Crystal; Symmetry; System; Functional; Remark; Result; measured
monoclinic ordered In0.25Ga0.375Al0.375N; #6; (001) biaxial strain, ε = -0.5%; DFT-PBEsol; -; mean atomic volume 11.9 Å3/atom; -
VMnFe4; P-6m2; +3% biaxial strain in the (0001) plane; DFT-PBEsol; doubtful; "lattice constant a 4.735 Å; c 7.339 Å; density 7.672 g/cc; average nearest-neighbour interatomic distance 2.407 Å; minimum first-shell coordination distance d_min of V 2.637 Å; largest V–ligand distance in the first coordination shell 2.875 Å"; -
fluorite TiO2; Fm-3m; -; PET-OMat-S (machine-learned potential); without LO-TO splitting; highest optical phonon frequency at Γ 549 cm-1; TiO2 (rutile, P42/mnm): highest zone-centre phonon 826 cm⁻¹ (single crystal, B2g mode)
Ba2RuTaO6; P4/mmm; -; DFT-PBE; -; "density 7.941 g/cc; average nearest-neighbour interatomic distance 2.169 Å; lattice constant a 4.095 Å; c 8.137 Å; avg. NN distance at the Ru site (6 neighbors) 2.064 Å"; -
B11 ZrAg; -; (100) biaxial strain, ε = -1%; EAM (force field); -; "E(ε) − E(0) 0.351 meV/atom; direction-averaged in-plane stress σ_ip (positive for tension) -0.257 GPa"; -
orthorhombic strontium hydride; -; -; TPSS; -; conduction-band effective mass 0.62 mₑ; -
tetragonal Na4MgTe2Cl2; #139; -; DFT-PBE; -; mean atomic volume 26.4 Å3/atom; -
orthorhombic BiSeBr (bismuth selenobromide); #62; cell parameters taken from BiSBr; rVV10; -; lowest zone-centre optic mode frequency (negative when imaginary) 25.97 cm-1; -
MoSeTe; -; two-dimensional structure; DFT-HSE06; -; calculated band gap E_g 1.68 eV; -
tetragonal K2SnCl6; P4/mnc; +2.4% biaxial strain in the (001) plane; PET-OMAD-S (machine-learned potential); -; mean atomic volume 28.2 Å3/atom; unstrained K2SnCl6 (P4/mnc): volume 27.61 Å³/atom (diffraction)
orthorhombic FeNiB2; #38; (001) biaxial strain, ε = -1.5%; TPSS; -; magnetic moment 0.31 μ_B/atom; -
Si3H; -; sheet; DFT (LDA); -; "lattice constant a 3.812 Å; out-of-plane distance between the outermost atoms 10.03 Å; minimum first-shell coordination distance d_min of H 1.507 Å; largest H–ligand distance in the first coordination shell 1.507 Å"; -